First-principles data

When HfCo3 intermetallic (No. 166) is calculated with r2SCAN with spin-orbit coupling in second variation, the orbital contribution μ_L to the moment of the most magnetic atom in r²SCAN is 0.113 μ_B. We ran r2SCAN on the silicon monobromide(0001) surface (No. 164) and found that its ionization potential (IP) is 5.6 eV. When a (001) slab of MnFeF5 (manganese iron fluoride) (No. 14) is calculated with r2SCAN+U, the surface energy is 0.5 J/m². When Ag2NbSbO6 (C2/m) is calculated with r2SCAN, the magnetic moment per atom is 0.0 Bohr magnetons per atom. When Ge2WO7 (P21/c) is calculated with r2SCAN+rVV10, the E_f is -2.0 eV per atom. When Al (Fd-3m) is calculated with r2SCAN, the volume is 27 Å3/atom. Measurements on Al (Fm-3m) find a volume of 16.60 Å³/atom (diffraction). When Zr2VBi intermetallic (No. 140) (u: 3.9, double counting: fixed, bands: pbesol, kelvin: 600) is calculated with PBEsol+DMFT at 600 K with U = 3.9 eV and a fixed double counting, paramagnetic, the paramagnetic DMFT band gap is 0.0 eV, the largest long-time local moment (z component, paramagnetic DMFT) is 2.21 μ_B and the largest instantaneous local magnetic moment along one axis from DMFT is 2.81 μ_B. When SrCaFe2As3P (Pm) is calculated with r2SCAN, the theoretical density is 5.00 g cm⁻³, the E_hull (compound itself excluded from the hull) is 31 meV/atom, the atomization energy per atom is 3.93 eV per atom and the density of states at the Fermi energy is 0.03 per eV per atom. We ran r2SCAN+U on Ni3VO5 (nickel vanadium oxide) (No. 194) (remark: the magnetic order is undecided) and found that its maximum local magnetic moment is 1.68 μ_B, its volume magnetization μ_0M is 0.00 T, its abs(P(E_F)) is 0.00 % and its energy of the lowest non-ferromagnetic order relative to the ferromagnetic state is -61 meV per magnetic atom. When Nb3Mo2C (niobium molybdenum carbide) (No. 11) is calculated with r2SCAN, the theoretical density is 8.76 g cm⁻³, the E_hull (compound itself excluded from the hull) is 52 meV/atom, the atomization energy per atom is 6.66 eV per atom and the density of states at the Fermi energy is 0.42 per eV per atom. When zinc sulfide (No. 181) is calculated with r2SCAN, the theoretical density is 4.56 g cm⁻³ and the atomization energy per atom is 3.01 eV per atom. Measurements on ZnS (phase not stated) find a cohesive energy of 3.18 eV per atom (bulk 3D crystal). Measurements on ZnS (wurtzite, P63mc) find a density of 4.0859 g/cm³ (298 K, X-ray diffraction). When Ge2Te3 (No. 162) is calculated with r2SCAN+rVV10, the E_f is 0.0 eV per atom. When LaSc3O6 (lanthanum scandium oxide) (No. 57) (NM calculation) is calculated with r2SCAN+rVV10, the volume is 13 Å3/atom. When ZnGa2TiO6 (C2/m) is calculated with r2SCAN, the magnetic moment per atom is 0.0 Bohr magnetons per atom. We ran r2SCAN on Ni9Ge (nickel germanide) (No. 2) and found that its theoretical density is 9.29 g cm⁻³, its E_hull (compound itself excluded from the hull) is 31 meV/atom, its atomization energy per atom is 4.64 eV per atom and its density of states at the Fermi energy is 1.14 per eV per atom. We ran r2SCAN on chromium monoboride (No. 62) and found that its volume is 8 Å3/atom. Measurements on CrB (Cmcm) find a volume of 8.50 Å³/atom (diffraction).